compound & space group & system & functional & cell volume per atom [Å³ per atom] & measured \\
\hline
GaNi₂PtSc₄ & R3̄m & - & HSEsol & 17 & - \\
Al₇CdIr₂Sr₂ & P2/m & - & DFT-PBEsol & 20 & - \\
PtAu2Ag4 & Cmmm & - & DFT-PBEsol & 17 & - \\
C₂HgN₂O₂ & Cmce & under 1.5 GPa pressure & HSE06+D3 & 15 & - \\
C₇Ge₈Si & P3m1 & under biaxial strain of +1.6% in the (0001) plane & rev-vdW-DF2 & 14 & - \\
AsF₅Fr₂O & I4mm & -2.4% [110] uniaxial strain & DFT (LDA) & 20 & - \\
Mn5CuGe2 & Amm2 & -2% uniaxial strain along [010] & DFT-r2SCAN & 14 & - \\
CoGa₂ & P4/mmm & - & DFT (LDA) & 14 & - \\
CuGaSTe & Cc & under biaxial strain of -1% in the (001) plane & PET-MAD-S 1.6 (machine-learned potential) & 22 & - \\
Al₂In₂N₅Sc & R3m & - & PET-OMAD-S (machine-learned potential) & 13 & - \\
Ta2WGe2 & P4/mbm & -3% biaxial strain in the (001) plane & DFT-r2SCAN & 16 & - \\
ordered Cd₀.₂₅Zn₀.₇₅O & Cm & - & DFT-PBEsol & 13 & - \\
CdCu₂O₄Zn & Cmmm & - & DFT-PBEsol & 10 & - \\
Au₅Si & C2/m & - & DFT-r2SCAN & 18 & - \\
Ag₂Cs₃I & P4/mmm & +1.5% [100] uniaxial strain & DFT-r2SCAN & 46 & - \\
CuO₆Si₂Zn & P3m1 & - & DFT-r2SCAN & 9 & - \\
CoMg₅Pd₄ & P4/mmm & - & DFT-r2SCAN & 15 & - \\
HfPt₆Y & Amm2 & - & DFT-PBEsol & 16 & - \\
LaPt & P6₃/mmc & - & DFT-PBEsol & 26 & - \\
Ge₂MnTe₄ & R3̄m & under biaxial strain of +1.5% in the (0001) plane & rev-vdW-DF2 & 27 & - \\
AuBa₆Zn & I4/mmm & - & r²SCAN+rVV10 & 47 & - \\
BNiRh₂Sc & P4/mmm & - & DFT-PBEsol & 13 & - \\
C4H20B4Cl2P2O6 & P-1 & - & rVV10 & 10 & - \\
Ag₃Sn & P6₃/mmc & under biaxial strain of -0.8% in the (101̄0) plane & DFT-r2SCAN & 19 & unstrained Ag3Sn (Pmmn): volume 18.49 Å³/atom (diffraction) \\